Computed values

V₃MnF₁₄ [C2/m, No. 12] | PBE+U | mean atomic volume: 16.1 Å³/atom
tiemannite (mercury selenide), +3% biaxial strain in the (001) plane | DFT (PBE) | mean atomic volume: 31.5 Å³/atom; vs experiment: unstrained HgSe (F-43m): volume = 28.07 Å³/atom (diffraction)
HgCd₃S₂Se₂ [Pmm2, No. 25], -0.75% biaxial strain in the (100) plane | PBE+D3(BJ) | mean atomic volume: 26.9 Å³/atom
hexagonal niobium diboride, -2.4% biaxial strain in the (0001) plane | DFT (PBEsol) | mean atomic volume: 8.9 Å³/atom
Ga₂Cd₃O₆ [R3m, No. 160], +1.5% uniaxial strain along [11-20] | MACE-MPA-0 (machine-learned potential) | mean atomic volume: 13.8 Å³/atom
SnAl₂SrO₆ [I4̄2m, No. 121] | r2SCAN meta-GGA | mean atomic volume: 10.3 Å³/atom
silver (Ag) | DFT (PBEsol) | mean atomic volume: 16.6 Å³/atom; vs experiment: volume = 16.87 Å³/atom (diffraction)
rock salt cadmium telluride [Fm3̄m, No. 225] | DFT-LDA | mean atomic volume: 26.6 Å³/atom; vs experiment: CdTe (F-43m): volume = 34.01 Å³/atom (diffraction)
KCsH₂F₄ [I422, No. 97], +1.6% biaxial strain in the (001) plane | DFT (PBEsol) | mean atomic volume: 16.4 Å³/atom
WNbTaC₃ [P3m1, No. 156], -0.5% biaxial strain in the (0001) plane | PET-OMat-S (machine-learned potential) | mean atomic volume: 11.0 Å³/atom
TiZrSe₄ [P4̄m2, No. 115], at 0.5 GPa | DFT (PBEsol) | mean atomic volume: 21.8 Å³/atom; vs experiment: TiZrSe4 (P2/m) at ambient pressure: volume = 23.13 Å³/atom (diffraction)
SnSi₃Ge₄ [P3m1, No. 156], -0.5% biaxial strain in the (11-20) plane | GFN1-xTB (tight binding) | mean atomic volume: 24.2 Å³/atom